First-principles data

Calculations on Ti3NbMn8 [P3m1] with DFT (r2SCAN) yield a log moment slope with log volume of 1.87 and a hydrostatic bulk modulus of 88.3 GPa. Calculations on CmPd3 [Pm-3m] with DFT (r2SCAN) yield a log moment slope with log volume of 0.07 and a hydrostatic bulk modulus of 134 GPa. With DFT (r2SCAN), we obtain for Hf6CrSi2 [P-62m] a log moment slope with log volume of 3.35 and a hydrostatic bulk modulus of 122 GPa. With DFT (r2SCAN), we obtain for CaIrO3 (calcium iridate) [R-3] a log moment slope with log volume of 0.14 and a hydrostatic bulk modulus of 147 GPa. As measured, CaIrO3 (Cmcm) has a bulk modulus of 180.2 GPa (powder, in situ x-ray diffraction under pressure). With DFT (r2SCAN), we obtain for Cu2VO3(PO4) [Cm] a log moment slope with log volume of 0.00 and a hydrostatic bulk modulus of 49.0 GPa. With DFT (r2SCAN), we obtain for Sc3Al [P6_3/mmc] a log moment slope with log volume of 0.96 and a hydrostatic bulk modulus of 67.5 GPa. Calculations on HfMnIn5 [P4/mmm] with DFT (r2SCAN) yield a log moment slope with log volume of 0.90 and a hydrostatic bulk modulus of 61.6 GPa. Calculations on La5Fe2 [C2/c] with DFT (r2SCAN) yield a log moment slope with log volume of 2.18 and a hydrostatic bulk modulus of 29.5 GPa. Calculations on Ti6FeAs2 [P-62m] with DFT (r2SCAN) yield a log moment slope with log volume of 6.51 and a hydrostatic bulk modulus of 137 GPa. With DFT (r2SCAN), we obtain for V2Ru3Ge [Cmmm] a log moment slope with log volume of 2.09 and a hydrostatic bulk modulus of 254 GPa. Calculations on Sr3Ti2TaO9 [P-3m1] with r²SCAN+U yield a log moment slope with log volume of 2.94 and a hydrostatic bulk modulus of 182 GPa. With DFT (r2SCAN), we obtain for CaLa6Mg [C2/m] a log moment slope with log volume of 5.73 and a hydrostatic bulk modulus of 21.0 GPa.